FeAuNa₄O₅ in Cmcm, orthorhombic by PBE+U → volume 13.7 Å³/atom
Sr2ZnMoO6 in Fm-3m, +1.5% biaxial strain in the (110) plane by MACE-MPA-0 (machine-learned potential) → volume 13.2 Å³/atom; vs measured: unstrained Sr2ZnMoO6 (I4/m): volume = 12.46 Å³/atom (diffraction)
VTaO₅ in I4mm, tetragonal by GGA-PBE → volume 17.2 Å³/atom; vs measured: VTaO5 (Pnma): volume = 16.19 Å³/atom (diffraction)
ZrTiPb₂O₆ in Pmm2, orthorhombic by MACE-MPA-0 (machine-learned potential) (remark: doubtful: it relaxed to a cell whose proportions differ from the given one's by over 8%) → volume 14.7 Å³/atom
C40 tantalum disilicide in P6₂22, hexagonal by PET-OMAD-S (machine-learned potential) → volume 14.3 Å³/atom; vs measured: volume = 14.47 Å³/atom (diffraction)
InBNP in P3m1, trigonal, under biaxial strain of -2.4% in the (0001) plane by GGA-PBE → volume 13.5 Å³/atom
Ga₆InP₂Sb₅ in R3m, rhombohedral by MACE-MPA-0 (machine-learned potential) → volume 28.0 Å³/atom
Sc₅GaN₆ in P6̄m2, hexagonal, +3% [0001] uniaxial strain by DFT-LDA → volume 12.6 Å³/atom
GeSi3O8 in Cmmm, -1.5% biaxial strain in the (010) plane by GGA-PBE → volume 8.2 Å³/atom
IrCoNi2Si8 in R3m, at 6 GPa by GFN1-xTB (tight binding) → volume 14.3 Å³/atom
ordered In₀.₂₅Al₀.₇₅As in Cm, monoclinic, +2% [001] uniaxial strain by SevenNet-l3i5+D3(BJ) (machine-learned potential) → volume 24.4 Å³/atom
Sr2Ag2AsSb in P-6m2 by GGA-PBEsol → volume 25.8 Å³/atom